Computed values

rev-vdW-DF2 run on trigonal Bi₄As₂S₃ [P3̄m1] finished: density = 7.51 g/cm³, energy above competing phases = 50 meV/atom
r²SCAN run on CaNi4Zn [P-6m2] finished: shear modulus = 63 GPa, Young's modulus = 161 GPa
HSE run on monoclinic calcium gallium nitride Ca₃Ga₂N₄ [C2/c] finished: volume = 14 Å³ per atom
r²SCAN run on cubic YNi₂ intermetallic [Fd3̄m] finished: volume = 15 Å³ per atom [measured: volume 15.36 Å³/atom (diffraction)]